## tetragonal AlPO4 in P-42_1c, No. 114
r2SCAN meta-GGA results
clamped-ion permittivity ε_∞ computed with the r2SCAN functional: 1.78
experiment: AlPO4 (P3221): electronic permittivity = 2.32 (in the basal plane, optical value quoted from Weber's handbook)

## tetragonal Ca3As2 in P-4m2, No. 115
r2SCAN meta-GGA results
clamped-ion permittivity ε_∞ computed with the r2SCAN functional: 5.48

## monoclinic LiAuF4 in C2/c, No. 15
r2SCAN meta-GGA results
clamped-ion permittivity ε_∞ computed with the r2SCAN functional: 2.54

## tetragonal RbKIF2 in I4/mmm, No. 139
r2SCAN meta-GGA results
clamped-ion permittivity ε_∞ computed with the r2SCAN functional: 2.56

## triclinic KClO4·H2O in P1, No. 1
r2SCAN meta-GGA results
clamped-ion permittivity ε_∞ computed with the r2SCAN functional: 2.21

## triclinic Al2Si4O11 in P1, No. 1
r2SCAN meta-GGA results
clamped-ion permittivity ε_∞ computed with the r2SCAN functional: 2.43

## B-V2O5
r2SCAN meta-GGA results
clamped-ion permittivity ε_∞ computed with the r2SCAN functional: 8.09
experiment: V2O5 (Pmmn): electronic permittivity = 4

## cubic Ba2HfZrO6 in Fm-3m, No. 225
r2SCAN meta-GGA results
clamped-ion permittivity ε_∞ computed with the r2SCAN functional: 4.41

## KPSe2S in Immm
r2SCAN meta-GGA results
clamped-ion permittivity ε_∞ computed with the r2SCAN functional: 4.77

## orthorhombic RbSrBi in Pnma, No. 62
r2SCAN meta-GGA results
clamped-ion permittivity ε_∞ computed with the r2SCAN functional: 6.58

## SrAu2O4 in I41/a
r2SCAN meta-GGA results
clamped-ion permittivity ε_∞ computed with the r2SCAN functional: 5.84

## orthorhombic Ba3SiO3 in Cmce, No. 64
r2SCAN meta-GGA results
clamped-ion permittivity ε_∞ computed with the r2SCAN functional: 7.09